Simulation summary

Q: What does HSE06 give for CB electrons in dysprosium oxysulfate in C2/c, #15?
A: The thermopower S with 1e+18 carriers/cm³ at 300 K is -509 uV/K, the thermopower S with 1e+19 carriers/cm³ at 300 K is -313 uV/K, the thermopower S with 1e+20 carriers/cm³ at 300 K is -137 uV/K and the thermopower S with 1e+21 carriers/cm³ at 300 K is -36 uV/K.

Task: estimate the HSE06 result for Cs₂GeSe₄ in C2/m, #12.
Answer: clamped-ion dielectric permittivity ε(∞) 4.14, n 2.03, double refraction 0.176, reflectance in the transparent region below the gap 0.116 and electronic part of the polarisability (α_el) 30.4 Å³ per formula unit

Task: estimate the r2SCAN+rVV10 result for magnesium gallium selenide (Mg₃Ga₂Se₆) in R3, #146 (at a temperature of 600 K).
Answer: phononic part of the thermal conductivity 2.0 W/m·K, κ_lat without phonon-isotope scattering 2.1 W/m·K, phonon thermal conductivity for a grain size of 100 nm 1.4 W/m·K, thermal diffusivity due to phonons 1.3 mm²/s, volumetric heat capacity at constant volume 1.56 MJ/(m³ K) and heat-capacity-weighted anharmonic phonon linewidth as a percentage of frequency 3.3

Task: estimate the r2SCAN result for soda ash in P6₃/mmc, #194 (remark: has imaginary modes; without LO-TO splitting).
Answer: highest-frequency Γ mode without LO–TO splitting 1462 cm^-1
Experimentally, Na2CO3 (C2/m) has a highest zone-centre phonon of 1425 cm⁻¹ (film, 80 K, infrared absorption).